PdB2O4 (I-42d): theory against experiment

Density
- calculated, r2SCAN0: 5 g/cm³
- calculated, r2SCAN+rVV10: 4.94 g/cm³
- calculated, DFT (r2SCAN): 4.91 g/cm³
- expt.: 4.92 g/cm³ (CuB2O4 type, single crystal, calculated from lattice parameters, X-ray)

Volume
- calculated, r2SCAN0: 9.1 Å³/atom
- calculated, r2SCAN+rVV10: 9.22 Å³/atom
- calculated, DFT (r2SCAN): 9.28 Å³/atom
- expt.: 9.24 Å³/atom (diffraction)